crystal	symmetry	system	functional	remark	result	experiment
BaSrAg2Ga6	Amm2	-	MACE-MPA-0 (machine-learned potential)	-	bulk modulus 44 GPa	-
In3AlSb4	Pmm2	-	HSE06	-	theoretical smallest direct gap 0.701 eV	-
MgCd<sub>3</sub>Zn<sub>3</sub>Te<sub>7</sub>	R3m, no. 160	-	PET-OMat-S (machine-learned potential)	-	bulk modulus 37 GPa	-
β-NiAl	-	+3% [110]/[001] shear strain	EAM (force field)	-	lowest optical phonon at the zone centre (negative if imaginary) 306.0 cm⁻¹	-
AlNbO<sub>4</sub>	I-4m2, no. 119	-	PBEsol	-	volume 11 Å³ per atom	-
Ba3SrI4Br4	Pm	-	PET-OMat-S (machine-learned potential)	-	shear modulus (Hill average) 10.49 GPa; Young's modulus (Hill average) 27.56 GPa; highest zone-centre vibration of the computed cell 118.8 cm⁻¹; energy of mixing from BaIBr and SrIBr in the Pnma structure 3.172 meV/atom; Poisson's ratio (Hill average) 0.313; longitudinal speed of sound in a polycrystal 2.819 km/s	-
TaSn	I4/mmm, no. 139	-	r2SCAN	-	volume 22 Å³ per atom	-
K2MgGeTe4	I-42m	-	r2SCAN	without LO-TO splitting	top optical phonon 266 cm⁻¹	-
Ba<sub>2</sub>SiGeO<sub>6</sub>	P2<sub>1</sub>, no. 4	-	LDA	doubtful: it includes the strain energy of another functional's geometry	energy of mixing from BaSiO3 and BaGeO3 in the P212121 structure 4.140 meV/atom	-
ordered NiGa<sub>0.5</sub>Al<sub>0.5</sub>	Fm-3m, no. 225	-	r2SCAN	-	density of states within about 0.2 eV of the Fermi level 0.414 states/eV per atom; mean Fermi velocity 7.300 10⁵ m/s; Drude plasma energy (mean over directions) 7.339 eV; resistivity times mean free path, ρλ (mean over directions) 7.209 10⁻¹⁶ Ω m²	-
chalcopyrite CuBSe2	I-42d	+1.5% uniaxial strain along [110]	r2SCAN	without LO-TO splitting	top optical phonon 581 cm⁻¹	-
Lu2Si2O7	C2/m	-	PBEsol+D3(BJ)	-	volume 12 Å³ per atom	volume = 12.51 Å³/atom (293 K, diffraction)